Calculated properties

optB88-vdW predicts that HfZrI4Cl2 (C2) (-2% equibiaxial strain in (001)) has a volume of 32 Å³ per atom.

rVV10 predicts that C8H20AuF6N4P (C2/m) (at 2 GPa) has a volume of 8 Å³ per atom. When C8H20AuF6N4P (C2/m) at ambient pressure is measured, the volume is 9.40 Å³/atom (90 K, diffraction).

rev-vdW-DF2 predicts that Ga2NP (Pmma) (remark: doubtful: the cells may differ in a second way, such as a distortion that only some of them made, so their differences needn't come from the stated change) has a volume of 16 Å³ per atom.

MACE-MPA-0 (machine-learned potential) gives ScAuAg (I4mm) a volume of 19 Å³ per atom.

GGA-PBEsol gives Ti6NbWFe4 (I4/mmm) a volume of 14 Å³ per atom.

SCAN+rVV10 gives MgFe3O4 (Pm-3m) (magnetic configuration: parallel) a volume of 10 Å³ per atom.

HSE06+D3(BJ) gives 6R-TaSe2 (R3m) (uniaxial strain ε = -1% along [11-20]) a volume of 20 Å³ per atom. Experimentally, unstrained TaSe2 (P63/mmc) has a volume of 21.67 Å³/atom (diffraction).

HSE06+D3(BJ) predicts that AsTe2 (R-3m) has a volume of 26 Å³ per atom.

rSCAN predicts that Mn3WO6 (R-3) (-0.5% uniaxial strain along [11-20]) (remark: not the ground state) has a volume of 12 Å³ per atom. As measured, unstrained Mn3WO6 (R-3) has a volume of 11.96 Å³/atom (diffraction).

MACE-MPA-0 (machine-learned potential) gives 2H-SiC (initial structure: wurtzite) a volume of 11 Å³ per atom. When it is measured, the volume is 10.34 Å³/atom (diffraction).

WC gives rutile HfO2 (P4_2/mnm) a volume of 13 Å³ per atom. Experiment gives HfO2 (P21/c) a volume of 11.53 Å³/atom (diffraction).

BEEF-vdW gives Pb4Sn2Te3Se3 (C2/m) a volume of 33 Å³ per atom.

HSE gives CsNaPdSi2 (P-6m2) a volume of 37 Å³ per atom.

MACE-MPA-0+D3(BJ) (machine-learned potential) predicts that ε-InSe (uniaxial strain ε = +2.4% along [11-20]) has a volume of 30 Å³ per atom.

optB88-vdW predicts that MgScIr4 (F-43m) has a volume of 17 Å³ per atom.

MACE-MPA-0 (machine-learned potential) gives LaAg5Se4 (C2/m) a volume of 25 Å³ per atom.